Simulation summary

- MnRu2Sb (Fm-3m): HSE06 magnetic moment per atom 1.05 Bohr magnetons per atom
- intermetallic VCo (Pm-3m, no. 221): PBEsol density of states within about 0.2 eV of the Fermi energy 1.087 states/eV per atom, Fermi-surface average of v_F 2.610 10⁵ m/s, spin polarization P close to the Fermi level 66.07 %, maximum atom-resolved spin moment 1.179 Bohr magnetons
- trititanium tetranitride (I-43d, no. 220), in the unit cell of Zr3N4: HSE06 computed band gap 1.18 eV; vs experiment: unstrained Ti3N4 (phase not stated): optical gap = 0.93 eV
- NaCaBi (F-43m): PBEsol computed minimum vertical band gap 1.082 eV
- indium gallium arsenide (In3GaAs4) (P-4m2, no. 115): PBEsol volume 26.8 Å3/atom
- KNbO3 (P4mm), -2% uniaxial strain along [001]: r2SCAN volume 12.8 Å3/atom; vs experiment: unstrained KNbO3 (P4mm): volume = 12.98 Å³/atom (diffraction)
- intermetallic La2NiGa3 (Pmm2, no. 25): HSEsol volume 21.8 Å3/atom
- LiYRhAs (F-43m): PBEsol hole conductivity effective mass (directional harmonic mean) 0.278 mₑ, Hill-averaged shear modulus G_H 40.48 GPa, polycrystalline Young's modulus (Hill) 108.3 GPa, elastic constant C11 151.3 GPa, elastic constant C12 90.84 GPa
- Sr2ZnCdO2Se2 (Cm, no. 8): r2SCAN+D3(BJ) average electronic part of the relative permittivity 4.662, orientationally averaged refractive index in the long-wavelength limit 2.159
- cadmium antimonide (CdSb2) (P43212, no. 96): LDA volume 34.1 Å3/atom
- scandium indium aluminum nitride (ScInAl2N4) (P2/m, no. 10), under biaxial strain of +2% in the (001) plane: r2SCAN a-axis lattice constant 5.363 Å, length of lattice vector b 3.123 Å, lattice parameter c 5.311 Å, density ρ 5.347 g cm⁻³, avg. NN distance r_NN 2.136 Å, shortest center-to-vertex distance in the In coordination polyhedron 2.273 Å
- intermetallic Y3Ru2Au (P4/mmm, no. 123): r2SCAN+rVV10 formation energy per atom -0.56 eV/atom
- Na2CdSSe (Cm, no. 8): HSE06 computed band gap 1.86 eV
- L12 TiIr3 (Pm-3m), at 2 GPa: PBEsol+DMFT computed band gap 0.00 eV
- Sn5Ge4Si3 (P3m1, no. 156): r2SCAN a-axis lattice constant 4.211 Å, lattice parameter c 21.05 Å, density ρ 4.974 g cm⁻³, avg. NN distance r_NN 2.561 Å
- MnP-type palladium monosilicide (Pnma, no. 62): PET-OMAD-S (machine-learned potential) volume 14.5 Å3/atom; vs experiment: volume = 14.51 Å³/atom (diffraction)
- intermetallic Ag2PdSn (Amm2, no. 38): SG4 density of states within about 0.2 eV of the Fermi energy 0.392 states/eV per atom, Fermi-surface average of v_F 7.775 10⁵ m/s
- CaAuC2 (Amm2), on the lattice of CaNiC2: HSE06 density of states within about 0.2 eV of the Fermi energy 0.140 states/eV per atom
- potassium rubidium palladium hydride (KRb3Pd2H4) (Amm2, no. 38), under uniaxial strain of -1.6% in the [010] direction: r2SCAN (remark: without LO-TO splitting) ω_max(Γ) 1675 cm^-1
- AlInGaBAs4 (Pm, no. 6), under 6 GPa pressure: LDA volume 19.5 Å3/atom
- Ti2WPt (Fm-3m): PBEsol electrical resistivity at 300 K 13.0 uOhm cm
- indium gallium aluminum antimonide (InGa3AlSb5) (R3m, no. 160), under biaxial strain of -2% in the (0001) plane: r2SCAN+SOC volume 29.3 Å3/atom
- intermetallic TaRhCo (P63/mmc, no. 194), under biaxial strain of +1.5% in the (0001) plane: r2SCAN computed band gap 0.00 eV
- rock-salt CaO (Fm-3m): LDA (remark: without LO-TO splitting) ω_max(Γ) 291 cm^-1; vs experiment: highest zone-centre phonon = 295 cm⁻¹ (infrared dielectric response)